Simulation summary

Fe8S4TeSe3 (I4mm), +1.2% uniaxial strain along [100]
functional: rev-vdW-DF2
volume: 18 Å³ per atom

kyanite (Al2SiO5), uniaxially strained by -1.5% along [010]
functional: r²SCAN
volume: 9 Å³ per atom
expt.: unstrained Al2SiO5 (P-1): volume = 9.14 Å³/atom (diffraction)

hafnium niobium tungsten carbide HfNb2WC3 (R3m, rhombohedral), under 3 GPa pressure
functional: PET-OMat-S (machine-learned potential)
volume: 13 Å³ per atom

lutetium copper oxide LuCuO3 (Pbcm, orthorhombic)
functional: GGA-PBEsol
volume: 12 Å³ per atom

Ga4P3N (Pm-3m, cubic)
functional: BEEF-vdW
volume: 16 Å³ per atom

β-acetonitrile (C2H3N) (Cmc21), at 4 GPa
functional: rVV10
volume: 8 Å³ per atom
expt.: C2H3N (Cmc21) at ambient pressure: volume = 10.74 Å³/atom (206 K, diffraction)

lanthanum indium aluminum germanide La6In2AlGe (F222, orthorhombic)
functional: GGA-PBEsol
volume: 29 Å³ per atom

K2GeBr6 (I4/m, tetragonal)
functional: LAK
volume: 31 Å³ per atom

niobium gallium carbide Nb4GaC3 (P63/mmc, hexagonal)
functional: PET-MAD-S 1.6 (machine-learned potential)
volume: 13 Å³ per atom

Zr2TaCu3 (P4/mmm)
functional: r²SCAN
volume: 16 Å³ per atom

SiTe (Cmc21)
functional: rev-vdW-DF2
volume: 29 Å³ per atom

V-Ag compound V5Ag7 (C2/m, monoclinic)
functional: PET-OMat-S (machine-learned potential)
volume: 16 Å³ per atom

Li2SnF6 (P321), -1% biaxial strain in the (10-10) plane
functional: MACE-MPA-0 (machine-learned potential)
volume: 12 Å³ per atom

Ag2TeCl6 (R-3, rhombohedral), R-3 chemical order, 33% hetero-pairs
functional: rev-vdW-DF2
remark: doubtful: a label or description may not fit the structure that was computed
volume: 25 Å³ per atom

Mn-Fe-Sn compound MnFeSn (Pnma, orthorhombic)
functional: r²SCAN
remark: doubtful
volume: 16 Å³ per atom

platinum sulfide Pt5S (C2/m, monoclinic)
functional: WC
volume: 15 Å³ per atom

RuPN (Cm)
functional: GGA-PBEsol
volume: 11 Å³ per atom

niobium boride NbB (Pnma, orthorhombic)
functional: rev-vdW-DF2
volume: 11 Å³ per atom
expt.: NbB (Cmcm): volume = 11.39 Å³/atom (diffraction)

C5H8Te3 (C2/c, monoclinic)
functional: HSE06+D3
volume: 16 Å³ per atom

Ga7AlAs2Sb6 (Pm, monoclinic), +0.8% (001) biaxial strain
functional: r²SCAN
volume: 28 Å³ per atom

lanthanum antimonide La2Sb (I4/mmm, tetragonal), +2.4% (001) biaxial strain
functional: r²SCAN
volume: 34 Å³ per atom
expt.: unstrained La2Sb (I4/mmm): volume = 32.32 Å³/atom (diffraction)

Li3SbSe4 (I4/mmm, tetragonal)
functional: GGA-PBEsol
volume: 20 Å³ per atom

La2SiO5 (C2/c, monoclinic), +1.5% (001) biaxial strain
functional: GGA-PBEsol
volume: 16 Å³ per atom

cadmium zinc selenide Cd5Zn2Se7 (R3m, rhombohedral)
functional: HSE
volume: 27 Å³ per atom